Calculated properties

formula & symmetry & case & lab value & theory & remark & result \\
\hline
In2S3 & C2/m & +3% equibiaxial strain in (001) & unstrained In2S3 (R-3c): volume 21.83 Å³/atom (diffraction) & PET-OMat-S+D3(BJ) (machine-learned potential) & - & V/N 23.8 Å^3/atom \\
CdHgIn2F10 & P-1 & - & - & SG4 & - & one-third of the trace of the high-frequency dielectric tensor 2.536; orientationally averaged refractive index in the long-wavelength limit 1.593 \\
BaCuGa & P4/nmm & - & - & r2SCAN & doubtful: it relaxed to a cell whose proportions differ from the given one's by over 8% & heat of formation -0.27 eV/atom \\
ZnSiO3 & C2/m & - & - & PBEsol & - & θ_D from the mean sound velocity 568.0 K \\
AuCs3O & Pm-3m & - & - & BLYP+D3(BJ) & without LO-TO splitting & highest Γ-point phonon frequency 132 1/cm \\
Mo2W & P-1 & -1.5% equibiaxial strain in (010) & - & r2SCAN & - & V/N 15.5 Å^3/atom \\
MoTiZr4N6 & P3m1 & - & - & SevenNet-0 (machine-learned potential) & - & V/N 11.5 Å^3/atom \\
1T-HfSe2 & P-3m1 & [1-100], [11-20] shear strain component = +3.6% & - & r2SCAN+rVV10 & - & strain energy E_s 5.233 meV per atom; shear component of the stress tensor 1.843 GPa \\
AlTe & Fm-3m & -0.75% [001] uniaxial strain & - & vdW-DF-C09 & - & electronic density of states near the Fermi level (within about 0.2 eV) 0.449 states/eV per atom; average Fermi velocity 9.635 10⁵ m/s; strain energy E_s 0.520 meV per atom; uniaxial tensile stress (negative in compression) -0.873 GPa \\
Ta2CSeS & Cm & - & - & rVV10 & - & electronic density of states near the Fermi level (within about 0.4 eV) 0.235 states/eV per atom; maximum phonon frequency at Γ (simulation cell) 603.6 1/cm \\
chalcopyrite-type ZnSiP2 & - & - & smallest direct gap 2.96 eV (chalcopyrite, 298 K, at Gamma) & HSEsol & - & computed minimum direct band gap 1.879 eV \\
Al2CuLiTe4 & I-4 & - & - & optB88-vdW & without LO-TO splitting & highest Γ-point phonon frequency 356 1/cm \\